Computed values

V2Ni in Fmmm, biaxial ε∥ = +1%, (010) plane by MEAM (force field) (remark: doubtful: it relaxed to a cell whose proportions differ from the given one's by over 8%; without LO-TO splitting) => top zone-centre optical mode 324 cm-1
lime (calcium oxide), at p = 12 GPa by LDA (remark: without LO-TO splitting) => top zone-centre optical mode 348 cm-1 [measured: CaO (Fm-3m) at ambient pressure: highest zone-centre phonon 295 cm⁻¹ (infrared dielectric response)]
calcium telluride in Pmmn by r2SCAN (remark: without LO-TO splitting) => top zone-centre optical mode 227 cm-1
AlIn2Se2P2 in C2/m by HSE03 (remark: without LO-TO splitting) => top zone-centre optical mode 337 cm-1
RuPdZn2 in Fm-3m by PBEsol (remark: without LO-TO splitting) => top zone-centre optical mode 226 cm-1
AcAgOSe in P4/nmm by r2SCAN (remark: without LO-TO splitting) => top zone-centre optical mode 425 cm-1
Rb2Cu2HfS4 in C222 by HISS+SOC (remark: without LO-TO splitting) => top zone-centre optical mode 400 cm-1
NaCl-type indium arsenide, biaxial ε∥ = -2%, (001) plane by PBEsol (remark: without LO-TO splitting) => top zone-centre optical mode 151 cm-1 [measured: unstrained InAs (zincblende, F-43m): highest zone-centre phonon 217.4 cm⁻¹ (300 K, polarized micro-Raman)]
Sc3Y2Al2N7 in R-3m by HSE06 (remark: without LO-TO splitting) => top zone-centre optical mode 723 cm-1
HgZnSe2 in R3m by r2SCAN (remark: without LO-TO splitting) => top zone-centre optical mode 208 cm-1
Ge3Si5 in R3m, under uniaxial strain of -0.8% in the [0001] direction by GFN1-xTB (tight binding) (remark: without LO-TO splitting) => top zone-centre optical mode 442 cm-1
KBiO2 in C2/c, biaxial ε∥ = +3%, (010) plane by PBEsol (remark: without LO-TO splitting) => top zone-centre optical mode 506 cm-1
Mg3HgO4 in P3m1 by PBEsol (remark: without LO-TO splitting) => top zone-centre optical mode 638 cm-1
1T-zirconium ditelluride, under uniaxial strain of +3% in the [1-100] direction by r2SCAN+D3(BJ) (remark: without LO-TO splitting) => top zone-centre optical mode 212 cm-1
LaCuAuAg in R3m by PBEsol (remark: without LO-TO splitting) => top zone-centre optical mode 174 cm-1
ZnGePAs in R3m, at p = 1 GPa by PET-OMat-S (machine-learned potential) (remark: without LO-TO splitting) => top zone-centre optical mode 362 cm-1